First-principles data

Cs2HgCl4 (space group I4/mmm)
functional: r²SCAN+rVV10
E_form: -1.75 eV/atom

Ca2Ni9ZnH (space group Cmm2)
functional: r2SCAN meta-GGA
density ρ: 6.73 g cm⁻³
energy relative to competing phases: 44 meV atom⁻¹
cohesive energy E_c: 3.96 eV/atom
total DOS at the Fermi energy: 0.68 per eV per atom

IrTeBr (space group P-3m1)
functional: r²SCAN with spin-orbit coupling
r²SCAN spin-splitting energy ΔE at the VBM: 0.000 meV
valence-band-edge Rashba constant calculated with r²SCAN: 0.00 eV Å
CBM spin splitting (r2SCAN): 0.000 meV
α_R (CBM, r2SCAN): 0.00 eV Å
valley splitting energy at the top of the valence band with the r2SCAN meta-GGA: 0.000 meV

BaBi3Fe4O12 (space group Pm)
functional: r²SCAN+U
density ρ: 7.15 g cm⁻³
energy relative to competing phases: 68 meV atom⁻¹
total DOS at the Fermi energy: 0.15 per eV per atom

Sc2HgAl (space group Fm-3m)
functional: r2SCAN meta-GGA
magnetization M: 0.05 Bohr magnetons per atom

CsPt2Zn2 (space group I4/mmm)
functional: r2SCAN meta-GGA
E_form: -0.19 eV/atom

CsRbZrF6 (space group F-43m)
functional: r2SCAN meta-GGA
E_form: -3.65 eV/atom

Mn3Ge2Sb (space group Cmcm)
functional: r2SCAN meta-GGA
E_form: -0.15 eV/atom

LaNi2B2 (space group I4/mmm)
functional: DFT (PBE)
calculated bandgap: 0.00 eV

S5O4 (space group P1)
functional: rev-vdW-DF2
calculated bandgap: 0.86 eV

GaNbMoO7 (space group R3m)
functional: r2SCAN meta-GGA
density ρ: 3.04 g cm⁻³
cohesive energy E_c: 5.81 eV/atom

TlSbTe2 (space group R-3m)
functional: r²SCAN+rVV10
volume per atom: 33.3 Å^3/atom
experiment: volume 32.93 Å³/atom (diffraction)

Ag3MnV2O8 (space group P-1)
functional: r²SCAN+U
magnetization M: 0.00 Bohr magnetons per atom

AlSiO(OH)5 (space group P1)
functional: r²SCAN+rVV10
magnetization M: 0.00 Bohr magnetons per atom

Ba2LaSbO6 (space group R-3)
functional: r2SCAN meta-GGA
magnetization M: 0.00 Bohr magnetons per atom

SrNi2Si2 (space group I4/mmm)
functional: DFT (PBE)
volume per atom: 16.8 Å^3/atom

Ni4Be2GaSi (space group P4/mmm)
functional: r2SCAN meta-GGA
density ρ: 7.20 g cm⁻³
energy relative to competing phases: 81 meV atom⁻¹
cohesive energy E_c: 4.62 eV/atom
total DOS at the Fermi energy: 0.47 per eV per atom

Cs2HgI4 (space group P21/m)
functional: r2SCAN meta-GGA
volume per atom: 50.4 Å^3/atom
experiment: Cs2HgI4 (P21): volume 50.80 Å³/atom (diffraction)

LuTiO3 perovskite
functional: r²SCAN+rVV10
density ρ: 8.13 g cm⁻³
energy relative to competing phases: 20 meV atom⁻¹
cohesive energy E_c: 7.17 eV/atom

Fe3F8 (space group C2/m)
functional: r²SCAN+U+rVV10
volume per atom: 12.7 Å^3/atom

Ag2HgSnS4 (space group I-4)
functional: r²SCAN+rVV10
energy relative to competing phases: 16 meV atom⁻¹

AlVO3 (space group R3c)
functional: r²SCAN+rVV10
E_form: -2.98 eV/atom

K4CrAgAs2 (space group Imm2)
functional: r2SCAN meta-GGA
E_form: -0.40 eV/atom

CsCrBr3 (space group C2/c)
functional: r²SCAN+U+rVV10
magnetization M: 0.00 Bohr magnetons per atom

Tl2SrMoO5 (space group I4mm)
functional: r2SCAN meta-GGA
magnetization M: 0.00 Bohr magnetons per atom

LaTeBr (space group P4/nmm)
functional: HSE06 hybrid DFT
calculated E_g (direct): 1.16 eV

Li2ZnSn (space group F-43m)
functional: r2SCAN meta-GGA
magnetization M: 0.00 Bohr magnetons per atom

Mg2Ni3Be (space group P63/mmc)
functional: r2SCAN meta-GGA
calculated bandgap: 0.00 eV

BaCoO2 (space group P3121)
functional: PBEsol+DMFT at 600 K, paramagnetic
largest instantaneous local magnetic moment along one axis from DMFT: 2.85 μ_B
largest persistent on-site moment along one axis in the paramagnetic DMFT solution: 2.8 μ_B
paramagnetic bandgap E_g calculated with DMFT: 2.6 eV

Hg2CuTi-type Ti2MnAl
functional: DFT (PBE)
density ρ: 4.85 g cm⁻³
energy relative to competing phases: 84 meV atom⁻¹
cohesive energy E_c: 4.71 eV/atom
total DOS at the Fermi energy: 0.22 per eV per atom

Li5AsSe (space group R3m)
functional: r²SCAN+rVV10
density ρ: 2.78 g cm⁻³
energy relative to competing phases: 39 meV atom⁻¹
cohesive energy E_c: 3.02 eV/atom

Sc2OsPd (space group Fm-3m)
functional: r2SCAN meta-GGA
volume per atom: 16.9 Å^3/atom